Compound, Space group, System, lab value, Functional, Remark, Result
monoclinic Cu2ZnSiTeS3, Cm, -, -, DFT-r2SCAN, -, net moment 0.00 μB/atom
orthorhombic K2S5, P212121, -, -, r2SCAN+rVV10, -, net moment 0.00 μB/atom
tetragonal Ag2MgGeS4, I-4, -, -, phonons at Γ and the response to a field (r2SCAN), -, "static permittivity, as AMSET was given it 8.2; polar phonon's effective energy 35 meV"
monoclinic Tl2Ti2O7, C2/m, -, -, DFT-r2SCAN, -, volume 14.6 Å³/atom
cubic Sc2PdAl, Fm-3m, -, -, DFT-r2SCAN, -, bulk modulus 99 GPa
monoclinic Ag2NiMnO4, P2/m, -, -, "PBEsol+U, on the structure from r2SCAN+U, of the electrons alone, at long wavelengths", -, birefringence 0.195; refractive index 3.170
cubic Y3Sc2Ga3O12, Ia-3d, (100) surface plane, -, DFT-r2SCAN, -, surface energy 1.61 J/m2
tetragonal Zr5MnSb2, I4/mcm, (100) surface plane, -, DFT-r2SCAN, -, surface energy 1.36 J/m2
orthorhombic Sr2Ga, Pnma, (001) surface plane, -, DFT-PBEsol, -, surface energy 0.56 J/m2
Cu2MgIn2S5, C2221, -, -, vdW-DF-cx, -, volume 21.4 Å³/atom
monoclinic Cu2ZnSnTe2Se2, C2, -, -, DFT-HSE06, -, lattice thermal conductivity in its best direction at 300 K by the Boltzmann equation in HSE06 5.62 W/(m K)
Cs2PaF6, P-3m1, -, -, r2SCAN+rVV10, -, bulk modulus 27 GPa
orthorhombic Sc5Ge2Se2, Cmce, -, -, DFT-r2SCAN, -, shear modulus 47 GPa; Young's modulus 118 GPa
PbSb2O6-type CaSb2O6, -, temperature: 300, -, DFT-HSE06, -, lattice thermal conductivity in its best direction at 300 K by the Boltzmann equation in HSE06 16.56 W/(m K); mean lattice thermal conductivity with one isotope of each element at 300 K by the Boltzmann equation in HSE06 13.11 W/(m K); share of the heat-carrying phonons' scattering that is by four-phonon collisions at 300 K by the Boltzmann equation in HSE06 4.8 %; free path beyond which half of the heat is carried at 300 K by the Boltzmann equation in HSE06 44.0 nm; lattice thermal conductivity along a at 300 K by the Boltzmann equation in HSE06 16.56 W/(m K); lattice thermal conductivity along b at 300 K by the Boltzmann equation in HSE06 16.56 W/(m K)
zinc-blende ZnS, F-43m, (110) surface plane, "ionisation energy = 7.5 eV ((110) face, photoemission)", DFT-r2SCAN, -, ionization energy 6.31 eV
cubic Si3As4, P-43m, -, -, DFT-r2SCAN, -, electronic permittivity by r2SCAN 13.40
CsGaS2-mC16, -, -, -, DFT-r2SCAN, -, density 3.50 g/cm³; energy above competing phases 13 meV/atom; cohesive energy 3.59 eV/atom
monoclinic Mn2Pd5Au5, C2/m, (001) surface plane, -, DFT-r2SCAN, -, surface energy 1.39 J/m2
rhombohedral LiGe3SbTe5, R3m, -, -, DFT-r2SCAN, -, electronic permittivity by r2SCAN 26.91
orthorhombic Ba2Bi3, Immm, -, -, r2SCAN+rVV10, -, density 7.78 g/cm³; energy above competing phases -14 meV/atom; cohesive energy 3.37 eV/atom; states at Fermi level 0.45 per eV per atom
monoclinic Ta2S3, P21/m, -, -, r2SCAN+rVV10, -, density 8.67 g/cm³; energy above competing phases 59 meV/atom; cohesive energy 6.36 eV/atom; states at Fermi level 0.45 per eV per atom
orthorhombic SmInS3, Pnma, -, -, r2SCAN+rVV10, -, bulk modulus 89 GPa
NaSr3NbO6, R-3c, -, -, r2SCAN+rVV10, -, energy of formation -3.03 eV/atom
Ca2CuSb2O8, C2/m, -, -, r2SCAN+U, the magnetic order is undecided, largest atomic moment 0.72 μB; magnetisation 0.07 T; lead of parallel spins over the best other order 0.0 meV per magnetic atom
Sb2TeI, R-3m, -, -, r2SCAN+rVV10, without spin-orbit coupling, calculated band gap 0.00 eV
PdSeO4, C2/c, -, -, r2SCAN+U, -, shear modulus 12 GPa; Young's modulus 31 GPa
monoclinic BaSF, C2/m, -, -, r2SCAN+rVV10, -, net moment 0.00 μB/atom
monoclinic Pd2InTe, P21/c, -, -, DFT-r2SCAN, -, net moment 0.00 μB/atom
orthorhombic Ni2Ir, Cmcm, -, -, DFT-r2SCAN, -, "share of the positive part of the expansion at 300 K that modes with a negative Grüneisen parameter cancel, by r2SCAN 0.00 %; mean linear thermal expansion at 300 K in the full quasi-harmonic approximation by r2SCAN 10.5 10⁻⁶/K"
tetragonal TiNi4P2, P42/mnm, -, -, DFT-r2SCAN, -, shear modulus 78 GPa; Young's modulus 208 GPa
ThCo2Sn2, P4/nmm, -, -, "r2SCAN, from the optical spectrum", -, plasma energy of the free electrons 2.04 eV
orthorhombic Cs2NaNbSe4, Fddd, -, -, r2SCAN+rVV10, -, calculated band gap 2.22 eV